AgNb3F18 (space group P-1), no spin; r2SCAN+rVV10; atomic volume 14 Å³/atom
Sb2O5 (space group No. 15); HSE06; atomic volume 12 Å³/atom [lab value: volume = 11.37 Å³/atom (diffraction)]
spinel MgSc2Se4 (space group Fd-3m); r2SCAN; atomic volume 25 Å³/atom
V2O5·3H2O (space group No. 1); r2SCAN; atomic volume 11 Å³/atom
ordered CsGa0.5Al0.5TiO4 (space group No. 4); r2SCAN; atomic volume 19 Å³/atom
Fe(NO3)F (space group No. 33); r2SCAN+U+rVV10; atomic volume 13 Å³/atom
TaCoNi2 (space group No. 63); r2SCAN; atomic volume 12 Å³/atom
Nb3Hg (space group No. 129); r2SCAN; atomic volume 19 Å³/atom
Cu2NiReTe4 (space group No. 42); r2SCAN+rVV10; atomic volume 23 Å³/atom
chalcopyrite ZnGeAs2; r2SCAN; atomic volume 23 Å³/atom [lab value: volume = 22.40 Å³/atom (diffraction)]
Li3InO3 (space group No. 148); r2SCAN+rVV10; atomic volume 10 Å³/atom [lab value: Li3InO3 (P-3c1): volume = 9.91 Å³/atom (diffraction)]
Na2NiAl10O17 (space group No. 160); r2SCAN; atomic volume 10 Å³/atom
TaTe2Cl6 (space group No. 2); r2SCAN+rVV10; atomic volume 28 Å³/atom [lab value: volume = 28.74 Å³/atom (diffraction)]
V7Si16 (space group No. 22); r2SCAN; atomic volume 13 Å³/atom
CsLa8AlTi3Ta8O40 (space group P-1); r2SCAN; atomic volume 16 Å³/atom
Mo3ZnSi5 (space group No. 5); r2SCAN; atomic volume 14 Å³/atom